* GaB₄As₃P₂ in R3m: hybrid DFT (HSE06) density of states within about 0.2 eV of the Fermi level 0.064 states/eV per atom
* cubic LaH₂: DFT (LDA) bulk modulus 70 GPa [experimental value: bulk modulus 66.7 GPa (at room temperature, by high-pressure x-ray diffraction)]
* GaS in R-3m, at 2 gigapascals: HSE06+D3 volume 20.6 Å³ per atom [experimental value: GaS (P63/mmc) at ambient pressure: volume 21.57 Å³/atom (diffraction)]
* Ta4Ga3Al in Pmm2: MS-B86bl density of states within about 0.2 eV of the Fermi level 0.229 states/eV per atom
* HgInTeI in P3m1, (0001) in-plane biaxial strain of +1.6%: SCAN mean electron effective mass 0.13 electron masses
* NbMo2Ge2Si4 in Fmm2: PET-OMAD-S (machine-learned potential) volume 14.2 Å³ per atom
* MgMn₂Zn₃S₂Se₄ in Cm, using the MgZn₃Cd₂S₂Se₄ cell parameters: DFT-PBEsol hole mass (harmonic mean over directions) 0.303 m_e, largest spin moment on one atom 4.263 μB
* LaTaP₂ in R-3m: DFT-PBEsol formation energy -1.10 eV per atom